Formula & Symmetry & Theory & V/N [Å^3/atom] & expt. \\
\hline
Pd2Cu2Cd3Sn & R-3m & r2SCAN+rVV10 & 16.3 & - \\
Hg$_4$SbF$_5$ & No. 5 & r2SCAN+rVV10 & 18.8 & - \\
RbPtBr3 & C2/m & r2SCAN+rVV10 & 33.0 & - \\
BiAlTe & No. 166 & r2SCAN+D4 & 34.7 & - \\
ScOs2 & P63/mmc & r²SCAN & 16.5 & - \\
HgWO$_4$ (mercuric tungstate) & No. 15 & r²SCAN & 13.7 & volume 13.47 Å³/atom (295 K, diffraction) \\
Na$_2$Au & No. 62 & r²SCAN & 23.8 & Na2Au (I4/mcm): volume 25.31 Å³/atom (diffraction) \\
K$_2$Ti$_4$O$_9$ (potassium tetratitanate) & No. 12 & r²SCAN & 13.3 & - \\